DFT results

With r2SCAN, we obtain for AlTaO4 [I41md] (temperature: 300) a maximum directional lattice thermal conductivity at 300 K from the Boltzmann transport equation with r2SCAN of 10.99 W/m-K, an average lattice thermal conductivity κL at 300 K without isotope scattering (Boltzmann transport equation, r2SCAN) of 10.88 W/m-K, a fractional four-phonon contribution to the inverse lifetime of heat-carrying phonons at 300 K from Boltzmann transport theory at the r2SCAN level of 4.5 %, a phonon mean free path at 50% cumulative lattice thermal conductivity at 300 K (BTE, r2SCAN) of 40.1 nm, a lattice thermal conductivity along the a axis at 300 K from the Boltzmann transport equation with r2SCAN of 10.99 W/m-K and a κ_lat,b (300 K, BTE, r2SCAN) of 10.99 W/m-K. Experiment gives AlTaO4 (C2/m) a thermal conductivity of 3.9 W/(m K) (polycrystal, 94.5% dense, 298 K, laser flash with DSC heat capacity). Calculations on CeHfSbO6 [P-31c] (temperature: 300) with r2SCAN (remark: without scattering by spins) yield a maximum directional lattice thermal conductivity at 300 K from the Boltzmann transport equation with r2SCAN of 7.48 W/m-K, an average lattice thermal conductivity κL at 300 K without isotope scattering (Boltzmann transport equation, r2SCAN) of 6.66 W/m-K, a lattice thermal conductivity along the a axis at 300 K from the Boltzmann transport equation with r2SCAN of 7.48 W/m-K, a κ_lat,b (300 K, BTE, r2SCAN) of 7.48 W/m-K and a κL,c(300 K) from DFT (r2SCAN) + phonon BTE of 4.95 W/m-K. With r2SCAN+rVV10, we obtain for Te₅S [C2] (temperature: 300) a maximum directional lattice thermal conductivity at 300 K from the Boltzmann transport equation with r2SCAN of 1.88 W/m-K, an average lattice thermal conductivity κL at 300 K without isotope scattering (Boltzmann transport equation, r2SCAN) of 1.34 W/m-K, a fractional four-phonon contribution to the inverse lifetime of heat-carrying phonons at 300 K from Boltzmann transport theory at the r2SCAN level of 7.1 %, a phonon mean free path at 50% cumulative lattice thermal conductivity at 300 K (BTE, r2SCAN) of 22.6 nm, a lattice thermal conductivity along the a axis at 300 K from the Boltzmann transport equation with r2SCAN of 1.29 W/m-K and a κ_lat,b (300 K, BTE, r2SCAN) of 0.84 W/m-K. Calculations on Cs₃Al₃OSe₄S [P2₁/c] with r2SCAN yield a maximum directional lattice thermal conductivity at 300 K from the Boltzmann transport equation with r2SCAN of 0.56 W/m-K. With r2SCAN, we obtain for Al₂Ta₆O₁₁ [P3̄m1] (temperature: 300) a maximum directional lattice thermal conductivity at 300 K from the Boltzmann transport equation with r2SCAN of 28.15 W/m-K, an average lattice thermal conductivity κL at 300 K without isotope scattering (Boltzmann transport equation, r2SCAN) of 24.76 W/m-K, a fractional four-phonon contribution to the inverse lifetime of heat-carrying phonons at 300 K from Boltzmann transport theory at the r2SCAN level of 1.7 %, a phonon mean free path at 50% cumulative lattice thermal conductivity at 300 K (BTE, r2SCAN) of 206.4 nm, a lattice thermal conductivity along the a axis at 300 K from the Boltzmann transport equation with r2SCAN of 28.15 W/m-K and a κ_lat,b (300 K, BTE, r2SCAN) of 28.15 W/m-K. With r2SCAN, we obtain for BeAlB [F4̄3m] (temperature: 300) (remark: without scattering by electrons) a maximum directional lattice thermal conductivity at 300 K from the Boltzmann transport equation with r2SCAN of 28.91 W/m-K, an average lattice thermal conductivity κL at 300 K without isotope scattering (Boltzmann transport equation, r2SCAN) of 29.35 W/m-K, a lattice thermal conductivity along the a axis at 300 K from the Boltzmann transport equation with r2SCAN of 28.91 W/m-K, a κ_lat,b (300 K, BTE, r2SCAN) of 28.91 W/m-K and a κL,c(300 K) from DFT (r2SCAN) + phonon BTE of 28.91 W/m-K. Calculations on K2NiF4-type Ba₂SnO₄ with r2SCAN yield a maximum directional lattice thermal conductivity at 300 K from the Boltzmann transport equation with r2SCAN of 6.70 W/m-K. With r2SCAN, we obtain for CaFeN [P4/mmm] (temperature: 300) (remark: without scattering by electrons or spins; metallic, and in good metals electrons carry most of the heat; the lattice part leaves out scattering by electrons, so may be too high) a maximum directional lattice thermal conductivity at 300 K from the Boltzmann transport equation with r2SCAN of 69.15 W/m-K, an average lattice thermal conductivity κL at 300 K without isotope scattering (Boltzmann transport equation, r2SCAN) of 36.68 W/m-K, a lattice thermal conductivity along the a axis at 300 K from the Boltzmann transport equation with r2SCAN of 17.16 W/m-K, a κ_lat,b (300 K, BTE, r2SCAN) of 17.16 W/m-K and a κL,c(300 K) from DFT (r2SCAN) + phonon BTE of 69.15 W/m-K. With r2SCAN, we obtain for Lu₃Au₃Sb₄ [I4̄3d] (temperature: 300) a maximum directional lattice thermal conductivity at 300 K from the Boltzmann transport equation with r2SCAN of 0.99 W/m-K, an average lattice thermal conductivity κL at 300 K without isotope scattering (Boltzmann transport equation, r2SCAN) of 1.00 W/m-K, a fractional four-phonon contribution to the inverse lifetime of heat-carrying phonons at 300 K from Boltzmann transport theory at the r2SCAN level of 6.8 %, a phonon mean free path at 50% cumulative lattice thermal conductivity at 300 K (BTE, r2SCAN) of 36.1 nm, a lattice thermal conductivity along the a axis at 300 K from the Boltzmann transport equation with r2SCAN of 0.99 W/m-K and a κ_lat,b (300 K, BTE, r2SCAN) of 0.99 W/m-K. With r2SCAN+rVV10, we obtain for RaPo [Fm3̄m] (temperature: 300) a maximum directional lattice thermal conductivity at 300 K from the Boltzmann transport equation with r2SCAN of 5.97 W/m-K, an average lattice thermal conductivity κL at 300 K without isotope scattering (Boltzmann transport equation, r2SCAN) of 5.97 W/m-K, a fractional four-phonon contribution to the inverse lifetime of heat-carrying phonons at 300 K from Boltzmann transport theory at the r2SCAN level of 21.0 %, a phonon mean free path at 50% cumulative lattice thermal conductivity at 300 K (BTE, r2SCAN) of 33.8 nm, a lattice thermal conductivity along the a axis at 300 K from the Boltzmann transport equation with r2SCAN of 5.97 W/m-K and a κ_lat,b (300 K, BTE, r2SCAN) of 5.97 W/m-K. With r2SCAN, we obtain for AuScO₂ [R3̄m] (temperature: 300) a maximum directional lattice thermal conductivity at 300 K from the Boltzmann transport equation with r2SCAN of 21.60 W/m-K, an average lattice thermal conductivity κL at 300 K without isotope scattering (Boltzmann transport equation, r2SCAN) of 17.55 W/m-K, a fractional four-phonon contribution to the inverse lifetime of heat-carrying phonons at 300 K from Boltzmann transport theory at the r2SCAN level of 13.6 %, a phonon mean free path at 50% cumulative lattice thermal conductivity at 300 K (BTE, r2SCAN) of 41.5 nm, a lattice thermal conductivity along the a axis at 300 K from the Boltzmann transport equation with r2SCAN of 15.52 W/m-K and a κ_lat,b (300 K, BTE, r2SCAN) of 15.52 W/m-K. Calculations on ordered Sn₀.₅Ge₀.₅O₂ [Cmmm] with r2SCAN yield a maximum directional lattice thermal conductivity at 300 K from the Boltzmann transport equation with r2SCAN of 38.52 W/m-K and a r2SCAN isotope effect P = (κ_pure − κ_nat)/κ_nat on the lattice thermal conductivity at 300 K of 3.9 %.